DFT results

S6Sr2VZr (P-3m1, #164) was studied in SevenNet-0 (machine-learned potential), where its softest optical mode frequency at q = 0 (negative if unstable) equals -89.96 cm-1.
Within HSE06+D3(BJ)-ATM, ordered Sc0.8Al0.2N (I4/mmm, #139) is found to have a calculated smallest direct gap of 1.107 eV.
Within SCAN, TaNb2CN2 (Imm2) (+3% biaxial strain in the (001) plane) is found to have a calculated electronic band gap of 0.00 eV.
As measured, unstrained Zn3As2 (I41/acd) has a band gap of 1.0 eV. Within B3LYP, zinc arsenide (Zn3As2) (Ia-3, #206) (-2% biaxial strain in the (001) plane) (remark: doubtful: the step to a band edge, which was taken from another method's bands, may not hold here) is found to have a calculated smallest direct gap of 1.095 eV.
CoCu (R-3m, #166) was studied in DFT-r2SCAN, where its near-Fermi-level density of states (DOS, window half-width ≈ 0.2 eV) equals 0.550 states/eV per atom, its avg. Fermi velocity vF equals 5.237 10⁵ m/s, its spin polarisation in the vicinity of the Fermi level equals -53.91 % and its highest spin moment of any atom equals 1.952 μB.
CaPbTi2O6 (P4mm) (+0.75% uniaxial strain along [110]) was studied in MACE-MPA-0 (machine-learned potential), where its atomic volume equals 13.7 Å3/atom.
MoN6Nb2Ta2V (P-6, #174) (+2% uniaxial strain along [0001]) was studied in PET-OMAD-S (machine-learned potential), where its atomic volume equals 10.9 Å3/atom.
CSi9 (R3m, #160) was studied in MACE-MPA-0 (machine-learned potential), where its softest optical mode frequency at q = 0 (negative if unstable) equals 78.26 cm-1.
Experiment gives AlAs (zincblende, F-43m) a band gap of 2.15 eV (298 K). Within GW (G0W0 from LDA), wurtzite aluminum arsenide is found to have a calculated electronic band gap of 2.19 eV.
Within PET-MAD-S 1.6 (machine-learned potential), NiAs-type nickel antimonide (+2% biaxial strain in the (0001) plane) (remark: without LO-TO splitting) is found to have a highest phonon wavenumber at q = 0 (without LO–TO splitting) of 269 cm-1.
Within rev-vdW-DF2, molybdenum diarsenide (MoAs2) (I4/mmm, #139) is found to have a ΔEf of 0.07 eV/atom.
Within DFT-PBEsol, O6Si2SnZn (C2/c, #15) (+2.25% biaxial strain in the (100) plane) is found to have a conduction-band effective mass of 1.01 m₀.
F6LiNiSr (P-31c, #163) was studied in DFT-r2SCAN, where its highest spin moment of any atom equals 2.220 μB.
Within PET-OMat-S (machine-learned potential), CN4Nb4W (R3m, #160) is found to have an atomic volume of 11.0 Å3/atom.
BaSrZr2O6 (P4/mmm) was studied in HSE06@PBE, where its calculated electronic band gap equals 5.13 eV.
In3Na5O4 (I4/mmm, #139) was studied in PBE+D3(BJ) (remark: doubtful: it includes the strain energy of another functional's geometry), where its ΔEf equals -0.96 eV/atom.
CdMnTe2 (Cmmm, #65) (-1% biaxial strain in the (100) plane) was studied in DFT-PBE, where its highest spin moment of any atom equals 4.047 μB, its energy difference ΔE with respect to the unstrained lattice equals 1.682 meV/atom and its average of the two in-plane principal stresses (tension taken as positive) equals -0.969 GPa.
Hf3ZrS8 (Pmm2) was studied in revPBE, where its conduction-band effective mass equals 0.48 m₀.
In5As3Sb2 (C2) was studied in PET-OMAD-S+D3(BJ) (machine-learned potential), where its softest optical mode frequency at q = 0 (negative if unstable) equals 47.90 cm-1.
As measured, unstrained NiAs2O6 (P-31m) has an ordered moment of 2.11 μB (for Ni, neutron powder diffraction). NiAs2O6 (P-31m) (+2% biaxial strain in the (0001) plane) was studied in LDA+U, where its highest spin moment of any atom equals 1.814 μB.
Experimentally, ZnF2 (P42/mnm) has a band gap of 7.0 eV. zinc difluoride (ZnF2) (Fm-3m, #225) was studied in PBE+D3, where its calculated smallest direct gap equals 4.050 eV.
Hg2Se3TeZn2 (Pm, #6) (+1.2% uniaxial strain along [100]) was studied in DFT-PBEsol, where its energy difference ΔE with respect to the unstrained lattice equals 0.913 meV/atom and its uniaxial stress (tension positive) equals 0.917 GPa.
Within DFT (LDA), BeCd2PbSe4 (Pmm2, #25) is found to have a conduction-band effective mass of 0.17 m₀.
CsRbZrCl6 (F-43m) (+0.8% uniaxial strain along [110]) was studied in DFT-PBE (remark: doubtful), where its mh* (harmonic average over directions) equals 2.187 m₀.